Computed values

Task: estimate the DFT (PBEsol) result for Sn2Ge3C7 (space group P3m1).
Answer: volume 12.5 Å³/atom

Q: What does DFT (PBE) give for LiAg5F6 (space group P-3m1) (-2% (0001) biaxial strain)?
A: The volume is 13.5 Å³/atom.

Q: What does GFN1-xTB (tight binding) give for ordered W0.5Mo0.5Se2 (space group Pmmn) (under uniaxial strain of +0.5% in the [010] direction)?
A: The volume is 19.4 Å³/atom.

Task: estimate the GFN1-xTB (tight binding) result for ordered MoS1.5Se0.5 (space group Pmn2_1) (remark: doubtful: it relaxed to a cell whose proportions differ from the given one's by over 8%).
Answer: volume 18.4 Å³/atom

Q: What does DFT (PBE) give for BiKNa2F6 (space group Fm-3m)?
A: The volume is 21.9 Å³/atom.

Task: estimate the MACE-MPA-0 (machine-learned potential) result for BiZrBaNaO6 (space group P4/nmm) (under uniaxial strain of -1% in the [110] direction).
Answer: volume 15.1 Å³/atom

Q: What does r²SCAN+rVV10 give for PtTe2 (space group P-3m1)?
A: The volume is 25.1 Å³/atom.
Experiment gives PtTe2 (P-3m1) a volume of 24.43 Å³/atom (diffraction).

Q: What does DFT (PBEsol) give for alpha-Ta2C (space group P-3m1) (-2% biaxial strain in the (0001) plane)?
A: The volume is 13.3 Å³/atom.
When unstrained Ta2C (P-3m1) is measured, the volume is 13.77 Å³/atom (293 K, diffraction).

Q: What does PET-MAD-S 1.6 (machine-learned potential) give for Zr2MoN3 (space group P-3m1)?
A: The volume is 11.5 Å³/atom.

Q: What does DFT (PBE) give for perovskite NiKF3 (under uniaxial strain of +2.4% in the [110] direction)?
A: The volume is 13.5 Å³/atom.

Q: What does DFT (PBE) give for L21 Ni2MnGe?
A: The volume is 12.2 Å³/atom.

Q: What does DFT (PBEsol) give for tetragonal WO3 (space group P4/ncc)?
A: The volume is 13.4 Å³/atom.
Experimentally, it has a volume of 13.74 Å³/atom (diffraction).

Q: What does MACE-MPA-0 (machine-learned potential) give for GaCr2C MAX phase?
A: The volume is 11.2 Å³/atom.

Q: What does SevenNet-l3i5 (machine-learned potential) give for Ga3AlP2As2 (space group P-4m2)?
A: The volume is 22.2 Å³/atom.

Task: estimate the PET-OMAD-S (machine-learned potential) result for InAlNSb (space group P3m1).
Answer: volume 21.4 Å³/atom

Q: What does MACE-MPA-0+D3(BJ) (machine-learned potential) give for Sn3ZnO4 (space group P4mm)?
A: The volume is 17.2 Å³/atom.

Q: What does MACE-MPA-0+D3(BJ) (machine-learned potential) give for ordered In0.75Ga0.25Se0.5S0.5 (space group P3m1) (+1.5% (0001) biaxial strain)?
A: The volume is 27.8 Å³/atom.

Task: estimate the DFT (PBEsol) result for Ti2TaNbRu4 (space group P4/mmm) (+1% biaxial strain in the (001) plane).
Answer: volume 15.0 Å³/atom

Task: estimate the DFT-LDA result for CdLaLiP2 (space group Pmmm).
Answer: volume 18.6 Å³/atom

Task: estimate the DFT-LDA result for Cd3F2Br2Cl2 (space group Fmmm) (under uniaxial strain of -1% in the [001] direction).
Answer: volume 26.6 Å³/atom

Task: estimate the DFT (PBE) result for MnP-type MnAs (space group Pnma) (remark: not the ground state).
Answer: volume 15.3 Å³/atom
In the lab, it shows a volume of 16.73 Å³/atom (diffraction).

Q: What does SevenNet-l3i5+D3(BJ) (machine-learned potential) give for rhombohedral AlLaO3 (under uniaxial strain of +2% in the [0001] direction)?
A: The volume is 11.0 Å³/atom.
As measured, unstrained AlLaO3 (R-3c) has a volume of 10.85 Å³/atom (diffraction).

Q: What does Stillinger-Weber (force field) give for ordered Cd0.5Zn0.5S0.5Se0.5 (space group R3m)?
A: The volume is 23.8 Å³/atom.

Task: estimate the DFT (PBE) result for ordered CsAuBr2.5Cl0.5 (space group Fmm2).
Answer: volume 36.8 Å³/atom

Q: What does SCAN give for rutile HfO2?
A: The volume is 12.3 Å³/atom.
When HfO2 (P21/c) is measured, the volume is 11.53 Å³/atom (diffraction).

Task: estimate the DFT (PBEsol) result for Hg5S4Te (space group I-4m2).
Answer: volume 27.2 Å³/atom

Q: What does DFT (PBE) give for NiPtFe2 (space group Cmmm)?
A: The volume is 12.8 Å³/atom.

Q: What does DFT (PBEsol) give for ordered Sc0.8In0.2N (space group C2/m) (under uniaxial strain of -1.5% in the [010] direction)?
A: The volume is 11.3 Å³/atom.

Q: What does Stillinger-Weber (force field) give for ordered Hg0.5Cd0.5Se0.5Te0.5 (space group P222_1)?
A: The volume is 30.8 Å³/atom.

Task: estimate the r2SCAN meta-GGA result for WP (space group F-43m).
Answer: volume 19.6 Å³/atom
In the lab, WP (Pnma) shows a volume of 14.39 Å³/atom (diffraction).

Task: estimate the DFT-LDA result for Nb5N6 (space group P6_3/mcm) (-1.5% (11-20) biaxial strain).
Answer: volume 10.5 Å³/atom
Measurements on unstrained Nb5N6 (P63/mcm) find a volume of 11.02 Å³/atom (diffraction).

Q: What does r2SCAN meta-GGA give for Ag (space group Fm-3m)?
A: The volume is 17.3 Å³/atom.
When it is measured, the volume is 17.05 Å³/atom (293 K, diffraction).